* X2 phase YSO: HSE06 hybrid DFT volume 13.4 Å^3/atom; vs expt.: volume 13.83 Å³/atom (diffraction)
* niobium manganese germanide (NbMnGe) [P-62m]: r2SCAN meta-GGA formation energy -0.43 eV atom⁻¹
* SrCa5O6 [C2/m]: HSE06 hybrid DFT magnetization M 0.00 μ_B/atom
* AuBe2 intermetallic [Fd-3m], wavelength: 633, thickness: 10: r2SCAN, for the best-conducting or the mean polarisation (remark: above a zero of ε1 at 2.12 eV that is too damped to count) energy ħω_pl of the lowest plasma resonance (highest-conductivity or mean polarisation) 18.36 eV
* alpha-Bi2O2(SeO3): DD-r2SCANH with spin-orbit coupling computed band-gap energy 4.41 eV
* SmRhSn intermetallic [P-62m]: r2SCAN meta-GGA shear modulus 32 GPa, elastic modulus (E) 88 GPa
* ScNi4P3 [P4/mmm]: r2SCAN meta-GGA ρλ product 9.7 10⁻¹⁶ Ω m², ρλ along the best axis 9.1 10⁻¹⁶ Ω m², worst-axis ρλ product 11.0 10⁻¹⁶ Ω m², current spin polarisation (positive for majority spin) 0.00 %
* Sc5Ga2Bi2 [Cmce]: DFT (PBEsol) magnetization M 0.00 μ_B/atom
* TiMnSn4 intermetallic [P6_222], (0001) surface: r2SCAN meta-GGA surface energy σ 0.74 J m-2
* Fe5GeB2 [I4/mcm], (001) surface: r2SCAN+rVV10 vacuum work function 4.88 eV
* cadmium zinc selenide (Cd4ZnSe5) [R3m]: HSE06 hybrid DFT computed minimum direct energy gap 1.57 eV, computed band gap with SOC 1.43 eV
* GdTeCl [Pmmn]: r2SCAN meta-GGA magnetization M 0.00 μ_B/atom
* BaBi3 intermetallic [Pm-3m], (3 3 1) surface: r2SCAN+rVV10 vacuum work function 3.15 eV
* Al5Sb3Te3 [Pmm2]: r2SCANh volume 30.9 Å^3/atom
* gadolinium iron germanide (GdFe2Ge2) [I4/mmm], (1 0 5) surface: r2SCAN meta-GGA vacuum work function 3.73 eV
* strontium lanthanum silicide (Sr3LaSi8) [P-4m2]: r2SCAN meta-GGA Δω = ω(compressed) − ω0 of the highest Raman-active mode at 1% linear compression 10.8 cm^-1
* Ti3NbIn2C2 [P3m1]: DFT (PBEsol) formation energy -0.70 eV atom⁻¹
* barium tungsten oxide (BaW2O6) [Cmcm], (1 2 0) surface: r2SCAN meta-GGA surface energy σ 0.97 J m-2
* yttrium indium germanide (Y2InGe2) [P4/mbm]: r2SCAN, for the best-conducting or the mean polarisation (remark: above a zero of ε1 at 0.99 eV that is too damped to count) energy ħω_pl of the lowest plasma resonance (highest-conductivity or mean polarisation) 14.62 eV
* indium vanadium oxide (In2V2O7) [C2/m], double counting: fixed, kelvin: 600: r2SCAN+DMFT at 600 K with a fixed double counting, paramagnetic gap in the paramagnetic DMFT spectral function 0.0 eV
* yttrium iron silicide (YFeSi) [P4/nmm]: r2SCAN meta-GGA relative volume expansion due to spin polarization 4.65 %, magnetic deformation ΣM 3.91 %
* TiSn3O8 [Immm]: r2SCAN meta-GGA formation energy -2.21 eV atom⁻¹
* Rb2ZrTe3 [P21/c]: r2SCAN+rVV10 maximum directional lattice thermal conductivity at 300 K from the Boltzmann transport equation with r2SCAN 0.62 W m-1 K-1
* cadmium diphosphide [I4_122]: derived from AMSET without the carriers' screening of phonons (r2SCAN's bands fitted to HSE06's, with spin-orbit coupling), and from the phonons' Boltzmann equation (r2SCAN+rVV10) figure of merit zT at 600 K and optimal hole doping, with κl scaled from its 300 K value 0.411
* terbium copper telluride (Tb7Cu3Te12) [P1]: HSE06 hybrid DFT (remark: 4f levels left out) computed band-gap energy 1.00 eV
* TlAc3O6 [Cmc21]: r2SCAN meta-GGA computed Kane energy EP of the lowest direct interband transition 0.20 eV
* erbium gallium sulfide (Er3GaS6) [Cmc2_1]: r2SCAN meta-GGA volume 22.2 Å^3/atom; vs expt.: volume 21.75 Å³/atom (diffraction)
* magnesium metasilicate [Pbcn], (0 1 0) surface: r2SCAN meta-GGA surface energy σ 1.26 J m-2
* technetium phosphide (Tc3P) [I-42m]: r2SCAN meta-GGA computed band-gap energy 0.00 eV
* LiAu2Ga2 intermetallic [P-3m1]: r2SCAN+rVV10 formation energy -0.38 eV atom⁻¹
* zinc beryllium oxide (ZnBe3O4) [I-42m]: r2SCAN meta-GGA mass per unit volume 4.08 g/cm^3, energy relative to competing phases 82 meV/atom, atomisation energy per atom 5.57 eV atom⁻¹
* rhombohedral silver antimony telluride: r2SCAN meta-GGA hyperbolic window width ΔE 0.00 eV, chroma C* 3, CIELAB lightness 90, redness (a*) -2, CIE b* -2, smallest principal plasma frequency ħω_p 2.74 eV